{"formula": "H2 N1 Na1", "sg": "P-421m", "case": "under biaxial strain of -1.5% in the (001) plane", "experimental value": "unstrained H2 N1 Na1 (Fddd): volume = 11.79 Å³/atom (diffraction)", "xc": "r2SCAN+D3(BJ)", "V/N [Å³/atom]": 9}
{"formula": "Ag1 Au2 Cu1 In2", "sg": "C2", "xc": "AM05", "electronic density of states near the Fermi level (within about 0.2 eV) [states/eV per atom]": 0.248}
{"formula": "Cd3 Se4 Sn1", "sg": "I-42m", "xc": "LDA", "computed minimum direct energy gap [eV]": 1.383}
{"formula": "Ga1 Pt1 Ti6", "sg": "Pm-3", "xc": "r²SCAN", "V/N [Å³/atom]": 16}
{"formula": "Be4 O1 Te3", "sg": "P-43m", "xc": "SevenNet-0 (machine-learned potential)", "Hill-averaged shear modulus GH [GPa]": 21.48, "polycrystalline Young's modulus (Hill) [GPa]": 57.85, "c11 [GPa]": 83.79, "c12 [GPa]": 52.58, "c44 [GPa]": 26.60, "νH": 0.347}
{"formula": "Br4 K2 Rb1 Tl1", "sg": "P2/m", "xc": "r²SCAN", "remark": "doubtful", "harmonic mean of the directional hole effective masses [m_e]": 1.733}
{"formula": "Cs3 Pd2 Rb1 Se2 Te2", "sg": "P1", "xc": "PET-OMAD-S+D3(BJ) (machine-learned potential)", "aggregate shear-wave velocity VS [km/s]": 1.328, "Debye temperature (elastic) [K]": 140.9}
{"formula": "Br1 Rb1 Se3", "sg": "R3m", "xc": "LDA", "lowest zone-center optical phonon frequency (negative if imaginary) [cm^-1]": -47.63}
{"formula": "SrLu2O4 (strontium lutetium oxide)", "sg": "Fd-3m", "xc": "r²SCAN", "static εr": 14}
{"formula": "Ba1 La3 Zn2", "sg": "P4mm", "xc": "GGA-PBEsol", "remark": "without LO-TO splitting", "ω_max(Γ) [cm^-1]": 129}
{"formula": "Ba1 O4 Sr1", "sg": "C2", "case": "constrained to the SrCaO4 lattice", "xc": "WC", "computed minimum direct energy gap [eV]": 2.998}
{"formula": "Br2 Fr1 K2 O1 Rb1", "sg": "I4mm", "xc": "r²SCAN", "lowest zone-center optical phonon frequency (negative if imaginary) [cm^-1]": 32.99, "mean clamped-ion dielectric constant": 2.719, "long-wavelength index of refraction (isotropic average)": 1.649}
{"formula": "Ge2 In1 S4 Sc1 Se1", "sg": "Cm", "xc": "M05", "computed energy gap [eV]": 1.4}
{"formula": "Fe5SiAs", "sg": "P4/mmm", "case": "-2% biaxial strain in the (001) plane", "xc": "GGA-PBEsol", "computed energy gap [eV]": 0.0}
{"formula": "SnGe2C", "sg": "R3m", "xc": "HSE", "formation enthalpy [eV per atom]": 0.5}
{"formula": "Cu2SiTe3", "sg": "Cmc21", "xc": "GGA-PBEsol", "V/N [Å³/atom]": 25}
{"formula": "S3 Te1 W2", "sg": "Pm", "xc": "HSE06+D3", "V/N [Å³/atom]": 20}
{"formula": "C1 Ga1 Re2", "sg": "P63/mmc", "xc": "MS1", "electronic density of states near the Fermi level (within about 0.2 eV) [states/eV per atom]": 0.764}
{"formula": "Ag1 In1 Mn1 Zn1", "sg": "P4mm", "case": "-2.25% axial strain along [110] at fixed cross-section", "xc": "PET-OMat-S (machine-learned potential)", "remark": "doubtful: it relaxed to a cell whose proportions differ from the given one's by over 8%", "E_strained − E_unstrained [meV atom⁻¹]": 3.207, "uniaxial tensile stress (negative in compression) [GPa]": -2.758}
{"formula": "Ca4 S5 Sr1", "sg": "C2/m", "xc": "MACE-MPA-0 (machine-learned potential)", "Hill-averaged shear modulus GH [GPa]": 36.90, "polycrystalline Young's modulus (Hill) [GPa]": 90.61, "νH": 0.228, "longitudinal sound velocity vl (polycrystalline) [km/s]": 6.127, "aggregate shear-wave velocity VS [km/s]": 3.638, "Debye temperature (elastic) [K]": 414.0}
{"formula": "Heusler TiCu2Al", "case": "under uniaxial strain of +1.5% in the [110] direction", "xc": "vdW-DF2", "lowest zone-center optical phonon frequency (negative if imaginary) [cm^-1]": 128.7}
{"formula": "MgPt2Cd", "sg": "I4/mmm", "xc": "r2SCAN+SOC", "formation enthalpy [eV per atom]": -0.6}
{"formula": "Al3 As4 B3 Sb2", "sg": "P3m1", "case": "under biaxial strain of +0.75% in the (0001) plane", "xc": "r²SCAN", "lowest zone-center optical phonon frequency (negative if imaginary) [cm^-1]": 44.12}
{"formula": "Pb2 S2 Se1 Zn1", "sg": "C2/c", "xc": "vdW-DF-cx", "computed energy gap [eV]": 0.7}
{"formula": "Cl1 Lu1 O4 Sb2", "sg": "P4/mmm", "xc": "SCAN+rVV10", "formation enthalpy [eV per atom]": -2.3}
{"formula": "GeGaSbSe", "sg": "P3m1", "xc": "HSE06+D3(BJ)", "formation enthalpy [eV per atom]": -0.2}
{"formula": "Ga1 In1 Na2 S4", "sg": "I-4", "xc": "r²SCAN", "density [g/cc]": 3.024, "mean nearest-neighbour distance [Å]": 2.429, "unit-cell parameter a [Å]": 6.400, "lattice parameter c [Å]": 9.618, "average distance from the Na site to its 4 nearest neighbors [Å]": 2.777}
{"formula": "NaLi2Se9", "sg": "Imm2", "xc": "LAK", "remark": "doubtful: it includes the strain energy of another functional's geometry", "formation enthalpy [eV per atom]": -0.4}
{"formula": "Al2 As1 In1 Sb2", "sg": "P3m1", "xc": "HSE", "remark": "without LO-TO splitting", "ω_max(Γ) [cm^-1]": 334}
{"formula": "O8 Si1 Sn6", "sg": "F-43m", "xc": "HSE", "computed minimum direct energy gap [eV]": 2.617}
{"formula": "Ge3 N8 Si3", "sg": "Cc", "xc": "PET-OMAD-S (machine-learned potential)", "longitudinal sound velocity vl (polycrystalline) [km/s]": 8.787, "aggregate shear-wave velocity VS [km/s]": 4.907, "Debye temperature (elastic) [K]": 722.1}
{"formula": "Cu2 Mg1 S2 Se2 Si1", "sg": "Fmm2", "xc": "LDA", "formation enthalpy [eV per atom]": -0.7}